DFT results

crystal, space group, experiment, method, remark, result
Ag2InGaS4, I-4, -, r2SCAN, -, "r2SCAN phonon thermal conductivity in the a direction at 300 K from Boltzmann transport theory 0.84 W/(m·K); lattice contribution to the thermal conductivity along b at 300 K (Boltzmann transport, r2SCAN meta-GGA) 0.84 W/(m·K); c-axis lattice thermal conductivity at 300 K from the Boltzmann transport equation with r2SCAN 0.73 W/(m·K); phonon mean free path at 50% cumulative lattice thermal conductivity at 300 K (BTE, r2SCAN) 15.3 nm; direction-averaged phonon thermal conductivity of the isotopically pure crystal at 300 K from the Boltzmann transport equation with r2SCAN 0.81 W/(m·K); four-phonon scattering fraction for heat-carrying modes at 300 K from the Boltzmann transport equation with r2SCAN 35.4 %"
AgV2O6, P-1, -, r2SCAN, without scattering by spins, "r2SCAN phonon thermal conductivity in the a direction at 300 K from Boltzmann transport theory 7.23 W/(m·K); lattice contribution to the thermal conductivity along b at 300 K (Boltzmann transport, r2SCAN meta-GGA) 5.51 W/(m·K); c-axis lattice thermal conductivity at 300 K from the Boltzmann transport equation with r2SCAN 5.09 W/(m·K); direction-averaged phonon thermal conductivity of the isotopically pure crystal at 300 K from the Boltzmann transport equation with r2SCAN 5.58 W/(m·K); κ_L along the highest-κ direction at 300 K (r2SCAN, BTE) 7.36 W/(m·K)"
La3Cu3Bi4, I-43d, -, r2SCAN, -, "r2SCAN phonon thermal conductivity in the a direction at 300 K from Boltzmann transport theory 2.36 W/(m·K); lattice contribution to the thermal conductivity along b at 300 K (Boltzmann transport, r2SCAN meta-GGA) 2.36 W/(m·K); c-axis lattice thermal conductivity at 300 K from the Boltzmann transport equation with r2SCAN 2.36 W/(m·K); phonon mean free path at 50% cumulative lattice thermal conductivity at 300 K (BTE, r2SCAN) 30.2 nm; direction-averaged phonon thermal conductivity of the isotopically pure crystal at 300 K from the Boltzmann transport equation with r2SCAN 2.38 W/(m·K); four-phonon scattering fraction for heat-carrying modes at 300 K from the Boltzmann transport equation with r2SCAN 5.5 %"
BeCdGe2P4, I-4, -, r²SCAN+rVV10, -, "r2SCAN phonon thermal conductivity in the a direction at 300 K from Boltzmann transport theory 21.68 W/(m·K); lattice contribution to the thermal conductivity along b at 300 K (Boltzmann transport, r2SCAN meta-GGA) 21.68 W/(m·K); c-axis lattice thermal conductivity at 300 K from the Boltzmann transport equation with r2SCAN 17.73 W/(m·K); phonon mean free path at 50% cumulative lattice thermal conductivity at 300 K (BTE, r2SCAN) 414.7 nm; direction-averaged phonon thermal conductivity of the isotopically pure crystal at 300 K from the Boltzmann transport equation with r2SCAN 22.08 W/(m·K); four-phonon scattering fraction for heat-carrying modes at 300 K from the Boltzmann transport equation with r2SCAN 6.8 %"
orthorhombic zinc germanium dinitride, Pna21, -, r2SCAN, -, "r2SCAN phonon thermal conductivity in the a direction at 300 K from Boltzmann transport theory 61.88 W/(m·K); lattice contribution to the thermal conductivity along b at 300 K (Boltzmann transport, r2SCAN meta-GGA) 63.81 W/(m·K); c-axis lattice thermal conductivity at 300 K from the Boltzmann transport equation with r2SCAN 66.16 W/(m·K); phonon mean free path at 50% cumulative lattice thermal conductivity at 300 K (BTE, r2SCAN) 466.9 nm; direction-averaged phonon thermal conductivity of the isotopically pure crystal at 300 K from the Boltzmann transport equation with r2SCAN 69.02 W/(m·K); four-phonon scattering fraction for heat-carrying modes at 300 K from the Boltzmann transport equation with r2SCAN 3.8 %"
barite (barium sulphate), -, "thermal conductivity 1.33 W/(m K) (barite, polycrystal, 298 K), thermal conductivity 1.31 W/(m K) (barite, 293 K)", r2SCAN, -, "r2SCAN phonon thermal conductivity in the a direction at 300 K from Boltzmann transport theory 0.93 W/(m·K); lattice contribution to the thermal conductivity along b at 300 K (Boltzmann transport, r2SCAN meta-GGA) 0.80 W/(m·K); c-axis lattice thermal conductivity at 300 K from the Boltzmann transport equation with r2SCAN 0.79 W/(m·K); phonon mean free path at 50% cumulative lattice thermal conductivity at 300 K (BTE, r2SCAN) 4.8 nm; direction-averaged phonon thermal conductivity of the isotopically pure crystal at 300 K from the Boltzmann transport equation with r2SCAN 0.84 W/(m·K); four-phonon scattering fraction for heat-carrying modes at 300 K from the Boltzmann transport equation with r2SCAN 44.2 %"
Na4GeO4 (sodium orthogermanate), P-1, -, r2SCAN, -, "r2SCAN phonon thermal conductivity in the a direction at 300 K from Boltzmann transport theory 3.37 W/(m·K); lattice contribution to the thermal conductivity along b at 300 K (Boltzmann transport, r2SCAN meta-GGA) 3.46 W/(m·K); c-axis lattice thermal conductivity at 300 K from the Boltzmann transport equation with r2SCAN 3.49 W/(m·K); phonon mean free path at 50% cumulative lattice thermal conductivity at 300 K (BTE, r2SCAN) 18.5 nm; direction-averaged phonon thermal conductivity of the isotopically pure crystal at 300 K from the Boltzmann transport equation with r2SCAN 3.42 W/(m·K); four-phonon scattering fraction for heat-carrying modes at 300 K from the Boltzmann transport equation with r2SCAN 7.7 %"
InGa3As4, P-43m, -, r²SCAN+rVV10, -, "r2SCAN phonon thermal conductivity in the a direction at 300 K from Boltzmann transport theory 24.37 W/(m·K); lattice contribution to the thermal conductivity along b at 300 K (Boltzmann transport, r2SCAN meta-GGA) 24.37 W/(m·K); c-axis lattice thermal conductivity at 300 K from the Boltzmann transport equation with r2SCAN 24.37 W/(m·K); phonon mean free path at 50% cumulative lattice thermal conductivity at 300 K (BTE, r2SCAN) 251.4 nm; direction-averaged phonon thermal conductivity of the isotopically pure crystal at 300 K from the Boltzmann transport equation with r2SCAN 24.58 W/(m·K); four-phonon scattering fraction for heat-carrying modes at 300 K from the Boltzmann transport equation with r2SCAN 11.0 %"
Ge2TeS2, Cc, -, r²SCAN+rVV10, -, "r2SCAN phonon thermal conductivity in the a direction at 300 K from Boltzmann transport theory 0.78 W/(m·K); lattice contribution to the thermal conductivity along b at 300 K (Boltzmann transport, r2SCAN meta-GGA) 0.78 W/(m·K); c-axis lattice thermal conductivity at 300 K from the Boltzmann transport equation with r2SCAN 0.75 W/(m·K); phonon mean free path at 50% cumulative lattice thermal conductivity at 300 K (BTE, r2SCAN) 13.7 nm; direction-averaged phonon thermal conductivity of the isotopically pure crystal at 300 K from the Boltzmann transport equation with r2SCAN 0.73 W/(m·K); four-phonon scattering fraction for heat-carrying modes at 300 K from the Boltzmann transport equation with r2SCAN 19.1 %"
α-molybdic anhydride, Pnma, -, r²SCAN+D4, -, "r2SCAN phonon thermal conductivity in the a direction at 300 K from Boltzmann transport theory 2.11 W/(m·K); lattice contribution to the thermal conductivity along b at 300 K (Boltzmann transport, r2SCAN meta-GGA) 11.30 W/(m·K); c-axis lattice thermal conductivity at 300 K from the Boltzmann transport equation with r2SCAN 9.31 W/(m·K); four-phonon scattering fraction for heat-carrying modes at 300 K from the Boltzmann transport equation with r2SCAN 12.0 %; phonon mean free path at 50% cumulative lattice thermal conductivity at 300 K (BTE, r2SCAN) 13.8 nm; direction-averaged phonon thermal conductivity of the isotopically pure crystal at 300 K from the Boltzmann transport equation with r2SCAN 7.65 W/(m·K)"
hexagonal zinc telluride, P63mc, "ZnTe (F-43m): thermal conductivity 0.18 W/(cm K) (300 K, lattice part), thermal conductivity 18 W/(m K) (300 K)", r²SCAN+rVV10, -, "r2SCAN phonon thermal conductivity in the a direction at 300 K from Boltzmann transport theory 16.79 W/(m·K); lattice contribution to the thermal conductivity along b at 300 K (Boltzmann transport, r2SCAN meta-GGA) 16.79 W/(m·K); c-axis lattice thermal conductivity at 300 K from the Boltzmann transport equation with r2SCAN 17.22 W/(m·K); phonon mean free path at 50% cumulative lattice thermal conductivity at 300 K (BTE, r2SCAN) 320.6 nm; direction-averaged phonon thermal conductivity of the isotopically pure crystal at 300 K from the Boltzmann transport equation with r2SCAN 17.54 W/(m·K); four-phonon scattering fraction for heat-carrying modes at 300 K from the Boltzmann transport equation with r2SCAN 22.1 %"
CsCa(CO3)F, P-62m, -, r2SCAN, -, "r2SCAN phonon thermal conductivity in the a direction at 300 K from Boltzmann transport theory 1.47 W/(m·K); lattice contribution to the thermal conductivity along b at 300 K (Boltzmann transport, r2SCAN meta-GGA) 1.47 W/(m·K); c-axis lattice thermal conductivity at 300 K from the Boltzmann transport equation with r2SCAN 2.18 W/(m·K); phonon mean free path at 50% cumulative lattice thermal conductivity at 300 K (BTE, r2SCAN) 13.8 nm; direction-averaged phonon thermal conductivity of the isotopically pure crystal at 300 K from the Boltzmann transport equation with r2SCAN 1.71 W/(m·K); four-phonon scattering fraction for heat-carrying modes at 300 K from the Boltzmann transport equation with r2SCAN 18.3 %"
chalcopyrite zinc silicon diarsenide, -, "thermal conductivity 14 W/(m K) (300 K), thermal conductivity 14 W/(m K) (298 K)", r²SCAN+rVV10, -, "r2SCAN phonon thermal conductivity in the a direction at 300 K from Boltzmann transport theory 23.54 W/(m·K); lattice contribution to the thermal conductivity along b at 300 K (Boltzmann transport, r2SCAN meta-GGA) 23.54 W/(m·K); c-axis lattice thermal conductivity at 300 K from the Boltzmann transport equation with r2SCAN 21.21 W/(m·K); phonon mean free path at 50% cumulative lattice thermal conductivity at 300 K (BTE, r2SCAN) 267.6 nm; direction-averaged phonon thermal conductivity of the isotopically pure crystal at 300 K from the Boltzmann transport equation with r2SCAN 23.70 W/(m·K); four-phonon scattering fraction for heat-carrying modes at 300 K from the Boltzmann transport equation with r2SCAN 10.0 %"
AgBS2, I-42d, -, r2SCAN, -, "r2SCAN phonon thermal conductivity in the a direction at 300 K from Boltzmann transport theory 2.92 W/(m·K); lattice contribution to the thermal conductivity along b at 300 K (Boltzmann transport, r2SCAN meta-GGA) 2.92 W/(m·K); c-axis lattice thermal conductivity at 300 K from the Boltzmann transport equation with r2SCAN 2.42 W/(m·K); phonon mean free path at 50% cumulative lattice thermal conductivity at 300 K (BTE, r2SCAN) 7.8 nm; direction-averaged phonon thermal conductivity of the isotopically pure crystal at 300 K from the Boltzmann transport equation with r2SCAN 2.80 W/(m·K); four-phonon scattering fraction for heat-carrying modes at 300 K from the Boltzmann transport equation with r2SCAN 24.5 %"
Zn3V2O8 (trizinc divanadate), Cmce, -, r2SCAN, -, "r2SCAN phonon thermal conductivity in the a direction at 300 K from Boltzmann transport theory 3.07 W/(m·K); lattice contribution to the thermal conductivity along b at 300 K (Boltzmann transport, r2SCAN meta-GGA) 3.05 W/(m·K); c-axis lattice thermal conductivity at 300 K from the Boltzmann transport equation with r2SCAN 3.84 W/(m·K); phonon mean free path at 50% cumulative lattice thermal conductivity at 300 K (BTE, r2SCAN) 33.5 nm; direction-averaged phonon thermal conductivity of the isotopically pure crystal at 300 K from the Boltzmann transport equation with r2SCAN 3.33 W/(m·K); four-phonon scattering fraction for heat-carrying modes at 300 K from the Boltzmann transport equation with r2SCAN 8.7 %"
Mg6Se5S, C2/m, -, r2SCAN, -, "r2SCAN phonon thermal conductivity in the a direction at 300 K from Boltzmann transport theory 5.33 W/(m·K); lattice contribution to the thermal conductivity along b at 300 K (Boltzmann transport, r2SCAN meta-GGA) 4.13 W/(m·K); c-axis lattice thermal conductivity at 300 K from the Boltzmann transport equation with r2SCAN 5.15 W/(m·K); phonon mean free path at 50% cumulative lattice thermal conductivity at 300 K (BTE, r2SCAN) 42.1 nm; direction-averaged phonon thermal conductivity of the isotopically pure crystal at 300 K from the Boltzmann transport equation with r2SCAN 4.87 W/(m·K); Γ_4ph/Γ_total of heat-carrying phonons (r2SCAN, 300 K) 10.5 %"
CuBe2GaTe4, I-42m, -, r²SCAN+rVV10, -, "r2SCAN phonon thermal conductivity in the a direction at 300 K from Boltzmann transport theory 22.59 W/(m·K); lattice contribution to the thermal conductivity along b at 300 K (Boltzmann transport, r2SCAN meta-GGA) 22.59 W/(m·K); c-axis lattice thermal conductivity at 300 K from the Boltzmann transport equation with r2SCAN 18.94 W/(m·K); phonon mean free path at 50% cumulative lattice thermal conductivity at 300 K (BTE, r2SCAN) 161.6 nm; direction-averaged phonon thermal conductivity of the isotopically pure crystal at 300 K from the Boltzmann transport equation with r2SCAN 22.73 W/(m·K); r2SCAN+rVV10 four-phonon scattering fraction for heat-carrying modes at 300 K 11.2 %"
Pb2SeS, R-3m, -, r²SCAN+rVV10, -, "r2SCAN phonon thermal conductivity in the a direction at 300 K from Boltzmann transport theory 1.35 W/(m·K); lattice contribution to the thermal conductivity along b at 300 K (Boltzmann transport, r2SCAN meta-GGA) 1.35 W/(m·K); c-axis lattice thermal conductivity at 300 K from the Boltzmann transport equation with r2SCAN 1.42 W/(m·K); phonon mean free path at 50% cumulative lattice thermal conductivity at 300 K (BTE, r2SCAN) 3.6 nm; direction-averaged phonon thermal conductivity of the isotopically pure crystal at 300 K from the Boltzmann transport equation with r2SCAN 1.38 W/(m·K); four-phonon scattering fraction for heat-carrying modes at 300 K from the Boltzmann transport equation with r2SCAN 19.1 %"
3R-zirconium(II) chloride, R3m, -, r²SCAN+rVV10, -, "r2SCAN phonon thermal conductivity in the a direction at 300 K from Boltzmann transport theory 37.10 W/(m·K); lattice contribution to the thermal conductivity along b at 300 K (Boltzmann transport, r2SCAN meta-GGA) 37.10 W/(m·K); c-axis lattice thermal conductivity at 300 K from the Boltzmann transport equation with r2SCAN 1.89 W/(m·K); phonon mean free path at 50% cumulative lattice thermal conductivity at 300 K (BTE, r2SCAN) 66.5 nm; direction-averaged phonon thermal conductivity of the isotopically pure crystal at 300 K from the Boltzmann transport equation with r2SCAN 27.81 W/(m·K); four-phonon scattering fraction for heat-carrying modes at 300 K from the Boltzmann transport equation with r2SCAN 4.1 %"
Ca3Al3NbSi2O14, P321, -, r2SCAN, -, "r2SCAN phonon thermal conductivity in the a direction at 300 K from Boltzmann transport theory 1.69 W/(m·K); lattice contribution to the thermal conductivity along b at 300 K (Boltzmann transport, r2SCAN meta-GGA) 1.69 W/(m·K); c-axis lattice thermal conductivity at 300 K from the Boltzmann transport equation with r2SCAN 2.10 W/(m·K); phonon mean free path at 50% cumulative lattice thermal conductivity at 300 K (BTE, r2SCAN) 1.6 nm; direction-averaged phonon thermal conductivity of the isotopically pure crystal at 300 K from the Boltzmann transport equation with r2SCAN 1.85 W/(m·K); four-phonon scattering fraction for heat-carrying modes at 300 K from the Boltzmann transport equation with r2SCAN 19.0 %"
LuSnSbO6, P312, -, r2SCAN, -, "r2SCAN phonon thermal conductivity in the a direction at 300 K from Boltzmann transport theory 15.34 W/(m·K); lattice contribution to the thermal conductivity along b at 300 K (Boltzmann transport, r2SCAN meta-GGA) 15.34 W/(m·K); c-axis lattice thermal conductivity at 300 K from the Boltzmann transport equation with r2SCAN 12.85 W/(m·K); phonon mean free path at 50% cumulative lattice thermal conductivity at 300 K (BTE, r2SCAN) 77.2 nm; direction-averaged phonon thermal conductivity of the isotopically pure crystal at 300 K from the Boltzmann transport equation with r2SCAN 14.64 W/(m·K); four-phonon scattering fraction for heat-carrying modes at 300 K from the Boltzmann transport equation with r2SCAN 3.3 %"
BiSbTe3, R3m, "BiSbTe3 (R-3m): thermal conductivity 0.6 W/(m K) (single crystal, in the basal plane, 298 K, lattice part, p-type), thermal conductivity 1 W/(m K) (lattice part, p-type)", r²SCAN+rVV10, -, "r2SCAN phonon thermal conductivity in the a direction at 300 K from Boltzmann transport theory 1.85 W/(m·K); lattice contribution to the thermal conductivity along b at 300 K (Boltzmann transport, r2SCAN meta-GGA) 1.85 W/(m·K); c-axis lattice thermal conductivity at 300 K from the Boltzmann transport equation with r2SCAN 0.62 W/(m·K); phonon mean free path at 50% cumulative lattice thermal conductivity at 300 K (BTE, r2SCAN) 21.0 nm; direction-averaged phonon thermal conductivity of the isotopically pure crystal at 300 K from the Boltzmann transport equation with r2SCAN 1.45 W/(m·K); four-phonon scattering fraction for heat-carrying modes at 300 K from the Boltzmann transport equation with r2SCAN 8.2 %"
Li4OsH6, R-3c, -, r2SCAN, -, "r2SCAN phonon thermal conductivity in the a direction at 300 K from Boltzmann transport theory 3.69 W/(m·K); lattice contribution to the thermal conductivity along b at 300 K (Boltzmann transport, r2SCAN meta-GGA) 3.69 W/(m·K); c-axis lattice thermal conductivity at 300 K from the Boltzmann transport equation with r2SCAN 5.32 W/(m·K); phonon mean free path at 50% cumulative lattice thermal conductivity at 300 K (BTE, r2SCAN) 18.1 nm; direction-averaged phonon thermal conductivity of the isotopically pure crystal at 300 K from the Boltzmann transport equation with r2SCAN 4.29 W/(m·K); four-phonon scattering fraction for heat-carrying modes at 300 K from the Boltzmann transport equation with r2SCAN 12.9 %"
SnTeS, P21/c, -, r²SCAN+rVV10, -, "r2SCAN phonon thermal conductivity in the a direction at 300 K from Boltzmann transport theory 0.86 W/(m·K); lattice contribution to the thermal conductivity along b at 300 K (Boltzmann transport, r2SCAN meta-GGA) 1.05 W/(m·K); c-axis lattice thermal conductivity at 300 K from the Boltzmann transport equation with r2SCAN 1.62 W/(m·K); phonon mean free path at 50% cumulative lattice thermal conductivity at 300 K (BTE, r2SCAN) 21.7 nm; direction-averaged phonon thermal conductivity of the isotopically pure crystal at 300 K from the Boltzmann transport equation with r2SCAN 1.20 W/(m·K); four-phonon scattering fraction for heat-carrying modes at 300 K from the Boltzmann transport equation with r2SCAN 14.7 %"